First-principles data

tetragonal MnAl3 in P42/mnm / r2SCAN / average volume per atom 16.2 Å3/atom
hexagonal Laves phase MgCo2 / r2SCAN / bulk modulus B0 123 GPa
chalcopyrite CdSnSb2 / r²SCAN+rVV10 / magnetization M 0.00 Bohr magnetons per atom
tetragonal MgAl2Te4 in I-4 / r²SCAN+rVV10 / average volume per atom 32.2 Å3/atom
trigonal BaCd2P2 in P-3m1 / r²SCAN+rVV10 / calculated bandgap energy 1.14 eV [expt.: band gap = 1.46 eV (powder, photoluminescence)]
orthorhombic Tl4SI2(011) slab in Pbam / r²SCAN+rVV10 / surface energy σ 0.24 J/m^2
CoIrO4 in Cmmm / r2SCAN / formation enthalpy -1.06 eV atom⁻¹
LaCo2GeN in Cmcm, (111) surface / r2SCAN / surface energy σ 1.43 J/m^2